crystal  symmetry  system  expt.  method  remark  e-ph resistivity at 300 K (I ∥ ab) [μΩ cm]  phonon-limited electrical resistivity ρc at 300 K [μΩ cm]  λep  300 K electron mean free path [nm]
Co2Si2Ge  P-3m1  on the lattice of Co2Ga2Ge  -  r²SCAN  -  40.55  113.5  0.437  5.262
LaAu2AgZn2  P-3m1, #164  -  -  r²SCAN  -  22.05  50.98  0.677  5.372
strontium disilicide  P6_3/mmc, #194  -  -  r²SCAN  -  22.62  26.38  0.379  10.22
AlB2-type niobium diboride  P6/mmm, #191  -  resistivity = 32 μΩ cm (300 K), resistivity = 12 μΩ cm (298 K, probably sintered sample), electron–phonon coupling constant = 0.36 (polycrystal, by McMillan's formula, McMillan formula from calorimetric Tc and Debye temperature)  PBEsol  -  8.633  8.340  0.685  7.703
CaYPt4In2  P-6m2, #187  -  -  r²SCAN  -  14.67  22.94  0.286  10.37
HfNi2P2  P-3m1, #164  constrained to the TaNi2P2 lattice  -  r²SCAN  -  20.60  19.57  0.554  4.538
CaMgCu  I4mm, #107  -  -  r²SCAN  -  14.49  17.32  0.337  9.521
Pt3Cu  I4/mmm  -  -  r²SCAN  -  21.10  32.64  0.571  5.066
TaV5C3  R3, #146  constrained to the TaNb5C3 lattice  -  PBEsol  doubtful  156.2  178.9  0.645  1.589
PtAgCu  I4mm, #107  constrained to the AuAgCu lattice  -  PBEsol  -  3.637  4.881  0.168  24.33
Hf2V3NbN6  P-6m2  on the lattice of Hf2Ta3NbN6  -  PBEsol  -  39.42  170.3  0.315  4.217
YTiSi  P4/nmm, #129  -  -  PBEsol  -  51.61  120.7  0.376  3.112
Y3TeS2  P-3m1  -  -  r²SCAN  -  81.16  112.2  1.100  2.024
Si4C3Ge  P-43m, #215  -1.5% biaxial strain parallel to (001)  -  r²SCAN  doubtful  40.13  40.72  0.160  20.70
Hf2Cu2Si2AsP  P4mm  -  -  r²SCAN  -  11.86  45.12  0.178  20.03
SrPt2As2  I4/mmm  -  -  r²SCAN  -  24.76  37.81  0.582  6.300
Ti3AlC2N2  P3m1  -  -  r²SCAN  -  36.61  20.36  0.302  7.187
Hf4AgZn  P4/mmm, #123  -  -  r²SCAN  -  34.32  63.32  0.340  5.845
ScAlB4  P6/mmm  1 + 1 superlattice  -  r²SCAN  -  10.02  5.207  0.308  16.62
Zr2S  P63/mmc  -  -  r²SCAN  -  59.20  39.60  0.303  5.507
Ta2HfB6  P6/mmm, #191  constrained to the Ta2NbB6 lattice  -  PBEsol  -  6.616  6.349  0.435  13.04
AuZn3  P6_3/mmc, #194  constrained to the PdZn3 lattice  -  r²SCAN  -  4.749  4.713  0.297  20.01
alpha-calcium  -  +3% strain along [111], no Poisson relaxation  unstrained Ca (Fm-3m): resistivity = 3.42 μΩ cm (298 K); unstrained Ca (fcc, Fm-3m): resistivity = 3.43 μΩ cm (273 K)  PBEsol  -  9.682  9.246  0.152  15.48
TaW3  P4/nmm, #129  -  -  r²SCAN  -  4.247  5.463  0.230  28.57
Mg3Cu3In  R-3m, #166  constrained to the Mg3Rh3In lattice  -  PBEsol  -  6.575  9.873  0.352  13.32
MgY2S3  P-3m1, #164  -  -  r²SCAN  -  39.73  515.5  0.666  5.296
SrScGa  P4/nmm, #129  constrained to the SrScSn lattice  -  PBEsol  doubtful  107.7  112.0  0.320  4.846
LaAgSi  I-4m2  -  -  r²SCAN  -  87.54  209.0  0.628  2.571
Ti2InN  R-3m  -  -  PBEsol  -  50.23  46.56  1.340  4.793
Sr4MgAg  P4/mmm, #123  constrained to the Ca4MgAg lattice  -  PBEsol  -  26.51  34.68  0.313  6.061
TiV3C2P2  P3m1, #156  -  -  r²SCAN  -  28.25  21.71  0.291  7.212
Sc3C  R-3c, #167  constrained to the Sc3O lattice  -  PBEsol  doubtful  133.9  120.0  0.530  1.511